Q: What does rev-vdW-DF2 give for PtPdSe4 (space group P2_1/c, no. 14) ((001) plane strained biaxially by +0.5%)?
A: The cell length a is 5.953 Å, the b lattice parameter is 7.830 Å, the c lattice constant is 5.777 Å, the density ρ is 7.615 g cm⁻³, the average nearest-neighbor distance is 2.452 Å and the shortest Se–X distance (X in the first shell) is 2.442 Å.

Task: estimate the PBE+D3(BJ) result for CdIn2SiO6 (space group P-6m2, no. 187).
Answer: cell length a 3.472 Å, c lattice constant 12.33 Å, density ρ 6.012 g cm⁻³ and average nearest-neighbor distance 1.945 Å

Q: What does GGA-PBEsol give for ScTe (space group P63/mmc)?
A: The cell length a is 4.066 Å, the c lattice constant is 13.64 Å, the density ρ is 5.869 g cm⁻³ and the average nearest-neighbor distance is 2.877 Å.
Experiment gives it a = 4.097, c = 13.602 Å (293 K, diffraction). Experiment gives ScTe (hexagonal, P63/mmc) a density of 5.65 g/cm³ (298 K).

Task: estimate the GGA-PBEsol result for HfZrSe4 (space group R-3m, no. 166) ((0001) plane strained biaxially by +0.5%).
Answer: cell length a 4.979 Å, c lattice constant 17.79 Å, density ρ 7.638 g cm⁻³, average nearest-neighbor distance 2.658 Å, shortest Hf–X distance (X in the first shell) 2.639 Å and maximum first-shell bond length around hafnium 2.889 Å

Task: estimate the rev-vdW-DF2 result for Mo2S2SeTe (space group P3m1, no. 156) ((0001) plane strained biaxially by -2%).
Answer: cell length a 3.228 Å, c lattice constant 13.12 Å, density ρ 6.485 g cm⁻³, average nearest-neighbor distance 2.481 Å, shortest Se–X distance (X in the first shell) 2.530 Å and maximum first-shell bond length around selenium 2.530 Å

Task: estimate the DFT-LDA result for Ca2CuO2Cl2 (calcium copper oxychloride) (space group I4/mmm, no. 139) ((001) plane strained biaxially by +1%).
Answer: cell length a 3.821 Å, c lattice constant 14.36 Å, density ρ 3.907 g cm⁻³, average nearest-neighbor distance 2.278 Å, shortest Cu–X distance (X in the first shell) 1.910 Å and maximum first-shell bond length around copper 1.910 Å
Experiment gives unstrained Ca2CuO2Cl2 (tetragonal K2NiF4-type, I4/mmm) a = 3.867, c = 15.041 Å (300 K, diffraction).

Task: estimate the rev-vdW-DF2 result for HfPdSe4 (space group P2/m, no. 10) ((100) plane strained biaxially by +3%).
Answer: cell length a 5.677 Å, b lattice parameter 3.865 Å, c lattice constant 6.352 Å, density ρ 7.159 g cm⁻³, average nearest-neighbor distance 2.602 Å and shortest Pd–X distance (X in the first shell) 2.565 Å

Q: What does GGA-PBEsol give for BaLa3As3S (space group P-6m2, no. 187)?
A: The cell length a is 5.147 Å, the c lattice constant is 11.77 Å, the density ρ is 4.986 g cm⁻³ and the average nearest-neighbor distance is 2.935 Å.

Q: What does r2SCAN meta-GGA give for Ca2Au2Pb (space group P4/mbm, no. 127)?
A: The cell length a is 8.021 Å, the c lattice constant is 3.894 Å, the density ρ is 9.032 g cm⁻³, the average nearest-neighbor distance is 2.961 Å, the shortest Au–X distance (X in the first shell) is 2.802 Å and the maximum first-shell bond length around gold is 3.178 Å.
In experiments on Ca2Au2Pb (P4/mbm), a = 8.038, c = 3.825 Å (293 K, diffraction).

Q: What does GGA-PBEsol give for Ga3Al2As2Sb3 (space group Imm2)?
A: The cell length a is 4.219 Å, the b lattice parameter is 21.05 Å, the c lattice constant is 5.943 Å, the density ρ is 4.897 g cm⁻³, the average nearest-neighbor distance is 2.526 Å and the shortest As–X distance (X in the first shell) is 2.464 Å.

Task: estimate the GGA-PBE result for MnFe2CoNi8 (space group P4/mmm).
Answer: cell length a 3.539 Å, c lattice constant 10.72 Å, density ρ 8.600 g cm⁻³ and average nearest-neighbor distance 2.493 Å

Q: What does GGA-PBE give for Cr11MnAs7 (space group Pm, no. 6)?
A: The cell length a is 9.209 Å, the b lattice parameter is 3.602 Å, the c lattice constant is 9.211 Å and the ∠(a, c) of the conventional cell is 119.8 °.

Q: What does r2SCAN meta-GGA give for TaNbN2 (space group P3m1, no. 156) (under an applied pressure of 10 GPa)?
A: The cell length a is 3.102 Å, the c lattice constant is 18.09 Å, the density ρ is 9.973 g cm⁻³, the average nearest-neighbor distance is 1.953 Å, the shortest N–X distance (X in the first shell) is 1.943 Å and the maximum first-shell bond length around nitrogen is 2.093 Å.

Q: What does GGA-PBE give for W3Ru3AlSi2 (space group P-62m) (at 8 GPa)?
A: The cell length a is 6.098 Å, the c lattice constant is 3.939 Å, the density ρ is 12.28 g cm⁻³, the average nearest-neighbor distance is 2.446 Å, the shortest W–X distance (X in the first shell) is 2.662 Å and the maximum first-shell bond length around tungsten is 3.384 Å.

Q: What does GGA-PBEsol give for HfZr (space group P-6m2, no. 187) ((0001) plane strained biaxially by +1%)?
A: The cell length a is 3.200 Å, the c lattice constant is 5.025 Å, the density ρ is 10.05 g cm⁻³, the average nearest-neighbor distance is 3.119 Å, the shortest Zr–X distance (X in the first shell) is 3.119 Å and the maximum first-shell bond length around zirconium is 3.200 Å.

Task: estimate the r2SCAN meta-GGA result for HfTaNb4N6 (space group Pm, no. 6) (-1.2% strain applied along the [010] axis).
Answer: cell length a 2.958 Å, b lattice parameter 5.575 Å, c lattice constant 7.939 Å, density ρ 10.52 g cm⁻³, average nearest-neighbor distance 2.197 Å and shortest Nb–X distance (X in the first shell) 2.188 Å